Calculated properties

Task: estimate the a search for hops corrected in HSE06 (with a learned potential, which alone relaxed some or all structures) result for boron trioxide in Pbcn (ion: Cu, by: interstitial, directions: 1).
Answer: HSE06-calculated migration energy Em of Cu_i along the easiest route 0.52 eV

Q: What does r²SCAN give for NiAg6Au17 in Immm (remark: the magnetic order is undecided)?
A: The net magnetic moment μ is 0.00 Bohr magnetons per atom.

Q: What does r²SCAN give for the (111) surface of YCu4Al8 in I4/mmm?
A: The surface energy γ is 1.28 J m⁻².

Task: estimate the r²SCAN result for a neutral Bi vacancy in BiFeBr4 in P4/nnc (Bi-rich).
Answer: defect formation enthalpy ΔHf 0.63 eV

Q: What does r²SCAN give for W₂NaSi₅P₇ in P2/m?
A: The atomic volume is 19.4 Å³/atom.

Q: What does r2SCAN+rVV10 give for monoclinic MnSb2S4 in C2/m?
A: The shear modulus G is 12 GPa and the Young's modulus is 31 GPa.

Q: What does r²SCAN give for a (100)-oriented Os₂LaLi₂O₇ surface in Cmc2₁?
A: The ΔE_ads of undissociated H₂O at the r²SCAN level is -1.09 eV.

Task: estimate the r²SCAN result for NdSbSiO₆ in P312.
Answer: bulk modulus B0 173 GPa

Q: What does r²SCAN give for Hf₃Si₄AsTe in Pmmn?
A: The volumetric mass density is 8.29 g/cm3, the ΔE vs. competing phases is 113 meV atom⁻¹, the E_coh is 5.36 eV per atom and the Fermi-level density of states is 0.37 per eV per atom.

Task: estimate the B3LYP result for SnCu₁₆Si₇O₂₄ in P1.
Answer: atomic volume 13.8 Å³/atom

Task: estimate the r2SCAN+rVV10 result for NiLi₂Ge in F4̄3m.
Answer: atomic volume 11.9 Å³/atom

Q: What does r2SCAN+rVV10 give for calcium telluride in F4̄3m?
A: The atomic volume is 43.7 Å³/atom.
As measured, CaTe (Fm-3m) has a volume of 31.93 Å³/atom (diffraction).

Q: What does HSE06 give for lithium indium selenide in I4₁/amd?
A: The calculated electronic band gap is 1.11 eV.
As measured, LiInSe2 (Pna21) has a band gap of 2.83 eV (300 K, UV-vis-NIR transmission).

Task: estimate the the study of a defect (r2SCAN, against HSE06's band edges) result for a substitutional Mn impurity at the Sn site in strontium orthostannate in Cmce.
Answer: defect formation energy at mid-gap under the most favorable growth conditions 0.21 eV

Task: estimate the r²SCAN result for Be₂Ir₆Sr₂NaB₄ in Fddd.
Answer: formation energy -0.53 eV per atom

Q: What does r²SCAN give for ZnMo₆V₂Ti₂Ge₃C₈ in Aem2?
A: The volumetric mass density is 7.42 g/cm3, the ΔE vs. competing phases is 71 meV atom⁻¹, the E_coh is 6.09 eV per atom and the Fermi-level density of states is 0.32 per eV per atom.

Task: estimate the r²SCAN result for TeSO₆ in C2/m.
Answer: formation energy -1.02 eV per atom

Q: What does r²SCAN give for the (001) surface of Ba2Gd5Sb5Te2 in I4/mmm?
A: The surface energy γ is 0.22 J m⁻².

Q: What does r2SCAN+rVV10 give for the (100) surface of As15Te2S16Br15 in P1?
A: The surface energy γ is 0.17 J m⁻².

Task: estimate the r²SCAN result for the (111) surface of Sc2GeSe4 in Fd-3m.
Answer: ΔE_ads of undissociated H₂ at the r²SCAN level -0.24 eV

Task: estimate the r²SCAN result for sodium oxide in Pnma.
Answer: bulk modulus B0 50 GPa
Experimentally, Na2O (Fm-3m) has a bulk modulus of 55.6 GPa (synchrotron powder X-ray diffraction in a diamond anvil cell).

Task: estimate the r²SCAN result for Sn₃ZnZr₅ in Pnma.
Answer: shear modulus G 58 GPa and Young's modulus 147 GPa

Q: What does HSE06 give for SnLiP in P6₃mc?
A: The calculated Eg^dir is 1.83 eV.

Task: estimate the r²SCAN result for a (0001)-oriented AlCo₃Sc₂ surface in P6₃/mmc.
Answer: vacuum work function 3.34 eV